MgZnSe₂ in P3m1, P3m1 ordering, 38% unlike pairs / GGA-PBEsol / formation energy -0.90 eV per atom
In₃GaP₄ in Pmm2, same cell size and shape as In₃GaAs₄ / GGA-PBEsol / mean distance to the nearest neighbour 2.544 Å / mean distance from the P site to its 4 nearest neighbours 2.593 Å
SnHgSTe in Pmm2 / GGA-PBEsol / formation energy -0.18 eV per atom
Ti₂W₂Co₅Ni in P4/mmm / r²SCAN (remark: doubtful: it includes the strain energy of another functional's geometry) / formation energy -0.08 eV per atom
PdIn₂Cu₃Sn₂ in Pm / PET-OMat-S (machine-learned potential) / formation energy -0.04 eV per atom
CoZnTe2 in P3m1 / MACE-MPA-0 (machine-learned potential) / elastic constant C44 14.51 GPa / Poisson's ratio (Hill average) 0.335 / longitudinal speed of sound in a polycrystal 3.155 km/s / transverse speed of sound in a polycrystal 1.572 km/s / elastic Debye temperature 175.5 K
BaGa₂As₂ in P2₁/c / GGA-PBEsol / volume 25.3 Å³ per atom; vs lab value: volume = 25.62 Å³/atom (200 K, diffraction)
Pd2Cu3 in P4/mmm, +2.25% shear strain between [110] and [001] / DFT-LDA / mean distance to the nearest neighbour 2.481 Å / shortest distance from Pd to its first shell of neighbours 2.512 Å / longest distance from Pd to its first shell of neighbours 2.939 Å
IrPtNiAl₃ in P4mm / DFT-LDA / volume 12.9 Å³ per atom
VRuO₃ in R32 / GGA-PBE (remark: doubtful: it includes the strain energy of another functional's geometry) / formation energy -1.56 eV per atom
ZrMoPI in Pmm2 / DFT-LDA / density of states within about 0.2 eV of the Fermi level 0.547 states/eV per atom / mean Fermi velocity 2.994 10⁵ m/s
In₂AgCuCl₈ in P4̄ / GGA-PBE / volume 32.2 Å³ per atom
K₂O₆BrCl in Cm / GGA-PBEsol / hole mass (harmonic mean over directions) 1.701 m_e
InGaTe₃ in R3c / GGA-PBE / density 6.030 g/cm³ / mean distance to the nearest neighbour 2.801 Å / lattice constant a 7.368 Å / lattice constant c 19.94 Å / mean distance from the Te site to its 4 nearest neighbours 2.964 Å
Pb₂NbTiO₆ in P4/mmm, [110] axis strained uniaxially by +3% / GGA-PBE / magnetic moment 0.00 μB per atom
Ba₂TiMoO₆ in Fm3̄m / vdW-DF2 / formation energy -3.16 eV per atom
B2 AuZn / GGA-PBE / lattice constant a 3.189 Å / density 13.43 g/cm³ / mean distance to the nearest neighbour 2.762 Å / shortest distance from Zn to its first shell of neighbours 2.762 Å / longest distance from Zn to its first shell of neighbours 2.762 Å; vs lab value: a = 3.152 Å (CsCl type (B2))
Hf2Ag in I4/mmm, -1.5% biaxial strain in the (001) plane / GGA-PBEsol / strain normal to the (001) plane 1.938 %
MgY2O4 in I4/mmm / r²SCAN / calculated band gap 3.62 eV
CoTe2, sheet, +2% biaxial strain in its plane / AM05 / work function 4.78 eV
Cu₂OSe in R3̄m / SevenNet-l3i5 (machine-learned potential) / elastic constant C11 149.3 GPa / elastic constant C12 142.0 GPa / elastic constant C13 106.2 GPa / elastic constant C33 171.3 GPa / elastic constant C44 2.73 GPa
ZrMoN₂ in C2/m, biaxially strained by +1.6% in the (001) plane / GGA-PBEsol (remark: doubtful: the average over energy may be far from the value at the Fermi level itself, and can even change the other way) / density of states within about 0.4 eV of the Fermi level 0.389 states/eV per atom
Si2GeSn in Cm, -1% biaxial strain in the (001) plane / GGA-PBEsol / lattice constant a 20.96 Å / lattice constant b 4.009 Å / lattice constant c 6.724 Å / density 4.364 g/cm³ / mean distance to the nearest neighbour 2.420 Å / shortest distance from Ge to its first shell of neighbours 2.362 Å
Pd₂Au in Immm, applied [100]–[010] shear of +2.25% / GGA-PBEsol / lowest optical phonon at the zone centre (negative if imaginary) 103.9 cm⁻¹